{"compound": "In3Hg2Na3Te8", "space_group": "P-4", "system": "1.5 GPa", "method": "r²SCAN", "remark": "without LO-TO splitting", "highest phonon wavenumber at q = 0 (without LO–TO splitting) [1/cm]": 202}
{"compound": "TiNb3C2N2", "space_group": "P4/mmm", "method": "r2SCAN-L", "density of states within about 0.2 eV of the Fermi energy [states/eV per atom]": 0.398}
{"compound": "alpha-B", "system": "+0.75% uniaxial deformation along [11-20]", "method": "r²SCAN", "remark": "without LO-TO splitting", "highest phonon wavenumber at q = 0 (without LO–TO splitting) [1/cm]": 1187}
{"compound": "InSe", "space_group": "F-43m", "experiment": "InSe (R3m): formation enthalpy -118 kJ/mol, or -0.611 eV per atom (at 298 K)", "method": "PET-MAD-S 1.6 (machine-learned potential)", "remark": "doubtful: it includes the strain energy of another functional's geometry", "ΔEf [eV per atom]": -0.31}
{"compound": "Zr2VB4", "space_group": "Immm", "system": "+2.4% biaxial strain in the (001) plane", "method": "r2SCAN+rVV10", "calculated Eg [eV]": 0.00}
{"compound": "AlIn3As3P", "space_group": "R3m", "method": "r²SCAN", "density [g/cc]": 4.944, "average nearest-neighbor distance ⟨dNN⟩ [Å]": 2.533, "lattice parameter along the a axis [Å]": 4.206, "c [Å]": 41.25, "average P-site bond length (4 nearest neighbors) [Å]": 2.518}
{"compound": "AlInP2", "space_group": "P3m1", "system": "-1.5% isotropic strain within the (0001) plane", "method": "GFN1-xTB (tight binding)", "atomic volume [Å³/atom]": 23.3}
{"compound": "AgHgAsO4", "space_group": "I-4", "method": "PBEsol", "atomic volume [Å³/atom]": 16.8}